r²SCAN+rVV10 predicts that PbMgSe₂ (Amm2) has a density of 6.170 g/cm³, a mean distance to the nearest neighbour of 2.725 Å, a lattice constant a of 4.189 Å, a lattice constant b of 4.056 Å, a lattice constant c of 12.34 Å and a mean distance from the Mg site to its 5 nearest neighbours of 2.846 Å.

DFT-PBEsol gives B2 PdIn (+3% (111) biaxial strain) (remark: doubtful) a mean Fermi velocity of 9.592 10⁵ m/s and an energy relative to the unstrained cell of 18.20 meV/atom.

When SnS (Pnma) is measured, a = 11.19, b = 3.98, c = 4.33 Å (295 K, synchrotron powder XRD, on the paper's own axes). When unstrained SnS (herzenbergite, GeS type, Pnma) is measured, the density is 5.197 g/cm³ (298 K, X-ray diffraction). DFT-r2SCAN predicts that alpha-tin(II) sulfide (Pnma) (-0.8% (001) biaxial strain) has a lattice constant a of 11.29 Å, a lattice constant b of 3.927 Å, a lattice constant c of 4.596 Å, a density of 4.913 g/cm³, a mean distance to the nearest neighbour of 2.635 Å and a shortest distance from Sn to its first shell of neighbours of 2.635 Å.

PBEsol+DMFT gives CrPt4 (P-1) a largest lasting moment of a d shell in the paramagnet of 2.897 μB and a largest instantaneous moment of a d shell of 3.329 μB.

v2-sregTM gives Hf₅S₂Se₆Te₂ (P3m1) ((0001) in-plane biaxial strain of +2.4%, no out-of-plane cell relaxation) a density of states within about 0.4 eV of the Fermi level of 0.184 states/eV per atom.

PET-OMat-S+D3(BJ) (machine-learned potential) predicts that HfSnS2Se2 (P-3m1) has a shear modulus (Hill average) of 19.62 GPa, a Young's modulus (Hill average) of 49.54 GPa, an elastic constant C11 of 124.8 GPa, an elastic constant C12 of 36.56 GPa, an elastic constant C13 of 8.12 GPa and an elastic constant C33 of 32.57 GPa.

DFT-PBEsol gives Hf₂TiVO₈ (Pmm2) (at 1.5 GPa) a density of states within about 0.4 eV of the Fermi level of 0.245 states/eV per atom, a spin polarisation near the Fermi level of 82.15 % and a largest spin moment on one atom of 0.901 μB.

HSE06+D3 gives arsenic pentachloride (AsCl₅) (C2/m) a lattice constant a of 16.45 Å, a lattice constant b of 7.910 Å, a lattice constant c of 9.388 Å, a density of 2.450 g/cm³, a mean distance to the nearest neighbour of 2.193 Å and a β of the conventional cell of 122.9 °.